Superconducting temperature: calculated and measured

Zr2Rh (I4/mcm)
- calculated, anisotropic Eliashberg theory in PBEsol: 14.9 K
- calculated, isotropic Eliashberg theory in PBEsol: 14.7 K
- expt.: 11 K (approximate, annealed 1 h at 900 C after liquid quenching, resistive midpoint)
- expt.: 11.2 K
- expt.: 10.8 K (C16)

YNi2B2C (I4/mmm)
- calculated, r²SCAN: 8.6 K
- calculated, r²SCAN, by McMillan's formula: 9.7 K
- calculated, r²SCAN, by Allen and Dynes formula: 10 K
- expt.: 15.6 K (point-contact Andreev reflection)
- expt.: 15.5 K (body-centred tetragonal)

Nb4CoSi (P4/mcc)
- calculated, r²SCAN: 6.2 K
- calculated, anisotropic Eliashberg theory in r²SCAN: 6.4 K
- calculated, r²SCAN, by McMillan's formula: 6.6 K
- calculated, r²SCAN, by Allen and Dynes formula: 6.8 K
- calculated, isotropic Eliashberg theory in r²SCAN: 6.3 K
- expt.: 6 K

Nb3Be2 (P4/mbm)
- calculated, isotropic Eliashberg theory in PBEsol: 5.7 K
- calculated, anisotropic Eliashberg theory in PBEsol: 5.9 K
- expt.: 2.3 K (tetragonal)

cubic Laves phase CaRh2
- calculated, isotropic Eliashberg theory in PBEsol: 15.6 K
- calculated, r²SCAN, by Allen and Dynes formula: 17 K
- calculated, r²SCAN: 17 K
- calculated, anisotropic Eliashberg theory in r²SCAN: 16.7 K
- calculated, anisotropic Eliashberg theory in PBEsol: 15.9 K
- calculated, isotropic Eliashberg theory in r²SCAN: 16.8 K
- calculated, r²SCAN, by McMillan's formula: 15 K
- expt.: 6.4 K (C15)
- expt.: 5.13 K (by magnetisation, resistivity and heat capacity)

TaV2 Laves phase (Fd-3m)
- calculated, r²SCAN, by Allen and Dynes formula: 15 K
- calculated, r²SCAN, by McMillan's formula: 14 K
- calculated, PBEsol + spin-orbit coupling, by McMillan's formula: 5.6 K
- calculated, PBEsol + spin-orbit coupling: 5.1 K
- calculated, r²SCAN: 14 K
- calculated, PBEsol + spin-orbit coupling, by Allen and Dynes formula: 5.8 K
- expt.: 3.6 K (C-15)

C15 LaPt2 (Fd-3m)
- calculated, PBEsol + spin-orbit coupling: 0 K
- calculated, anisotropic Eliashberg theory in r²SCAN: 0 K
- calculated, r²SCAN: 0 K
- calculated, isotropic Eliashberg theory in r²SCAN: 0 K
- expt.: 0.46 K

LaRhP (I41md)
- calculated, anisotropic Eliashberg theory in PBEsol: 3 K
- calculated, isotropic Eliashberg theory in PBEsol: 2.9 K
- expt.: 2.5 K

theta-CuAl2 (I4/mcm)
- calculated, r²SCAN, by Allen and Dynes formula: 0.53 K
- calculated, anisotropic Eliashberg theory in PBEsol: 0.3 K
- calculated, r²SCAN: 0.43 K
- calculated, r²SCAN, by McMillan's formula: 0.52 K
- calculated, isotropic Eliashberg theory in PBEsol: 0.2 K
- expt.: 1 K
- expt.: 1.02 K (Al2Cu type)

LaIrSi2 (Cmcm)
- calculated, anisotropic Eliashberg theory in PBEsol: 2.1 K
- calculated, isotropic Eliashberg theory in PBEsol: 2 K
- calculated, anisotropic Eliashberg theory in r²SCAN: 3.3 K
- calculated, isotropic Eliashberg theory in r²SCAN: 3.2 K
- expt.: 2.03 K (oC16 (CeNiSi2 type))

Mo8P5 (Pm)
- calculated, r²SCAN: 3 K
- calculated, r²SCAN, by Allen and Dynes formula: 3.5 K
- calculated, r²SCAN, by McMillan's formula: 3.4 K
- expt.: 5.8 K

tetragonal YC2
- calculated, anisotropic Eliashberg theory in PBEsol: 2.7 K
- calculated, r²SCAN: 3.1 K
- calculated, anisotropic Eliashberg theory in r²SCAN: 3.3 K
- calculated, isotropic Eliashberg theory in PBEsol: 2.6 K
- calculated, r²SCAN, by Allen and Dynes formula: 3.8 K
- calculated, isotropic Eliashberg theory in r²SCAN: 3.1 K
- calculated, r²SCAN, by McMillan's formula: 3.7 K
- expt.: 3.88 K (CaC2 type, approximate, earlier report)
- expt.: 4.02 K (CaC2 type, onset, heat-treated stoichiometric sample)

AuPb3 (I-42m)
- calculated, anisotropic Eliashberg theory in r²SCAN: 4.8 K
- calculated, isotropic Eliashberg theory in r²SCAN: 4.8 K
- expt.: 4.4 K (tetragonal)
- expt.: 4.42 K

DyNi2B2C (I4/mmm)
- calculated, r²SCAN, by McMillan's formula without 4f moments: 7.8 K
- calculated, r²SCAN, by Allen and Dynes formula without 4f moments: 8.1 K
- expt.: 6.05 K (point-contact Andreev reflection)
- expt.: 6 K
- expt.: 6.5 K (single crystal, zero field, resistivity)
- expt.: 6.2 K

D019 MgCd3 (P63/mmc)
- calculated, isotropic Eliashberg theory in r²SCAN: 0 K
- calculated, anisotropic Eliashberg theory in PBEsol: 0 K
- calculated, isotropic Eliashberg theory in PBEsol: 0 K
- expt.: 0.185 K (DO_19)

NiAs-type RhBi
- calculated, PBEsol + spin-orbit coupling: 4.3 K
- calculated, PBEsol + spin-orbit coupling, by Allen and Dynes formula: 4.9 K
- calculated, PBEsol + spin-orbit coupling, by McMillan's formula: 4.7 K
- expt.: 2.06 K (B8_1)
- expt.: 2.1 K
- expt.: 2 K (NiAs type)